An atomically thin sheet of ordered ZrS0.5Se1.5 (Pmn2_1) (4 monolayers) was studied in LDA (remark: doubtful), where its electron affinity equals 5.46 eV.
Within HISS, a (001) film of Ni3Bi2Te2 (about 12 Å thick (on the ordered crystal's own axes)) is found to have a near-Fermi-level density of states (DOS, window half-width ≈ 0.2 eV) of 0.447 states/eV per atom.
Hf2Ta2C3 (C2/m) was studied in r²SCAN+SOC, where its near-Fermi-level density of states (DOS, window half-width ≈ 0.2 eV) equals 0.282 states/eV per atom.
Within MS-PBEl, neutral antisite sulfur on the selenium sublattice (site 1 of 3) in TaW3S5Se3 (Cm) (24-atom simulation cell) is found to have a near-Fermi-level density of states (DOS, window half-width ≈ 0.4 eV) of 0.255 states/eV per atom.
The (010) face of MgSiPAs (Cc) (slab thickness = 12.4 Å) was studied in HSE, where its E_vac − E_VBM equals 5.74 eV.
An atomically thin sheet of Bi2OS2 (C2/m) (thickness 1 layer) was studied in LDA, where its calculated VBM–CBM gap equals 1.88 eV. Experimentally, bulk Bi2OS2 (tetragonal layered, CeOBiS2 type, P4/nmm) has a band gap of 0.99 eV (powder, diffuse reflectance).
Within HSE, the (110) face of V5MnRu4 (P4/mmm) (slab thickness = 8.3 Å) is found to have a calculated VBM–CBM gap of 0.00 eV.
The (010) face of ordered AlAs0.4Sb0.6 (Cm) (slab thickness = 8.4 Å) was studied in HSE12s, where its calculated E_g (direct) equals 1.682 eV.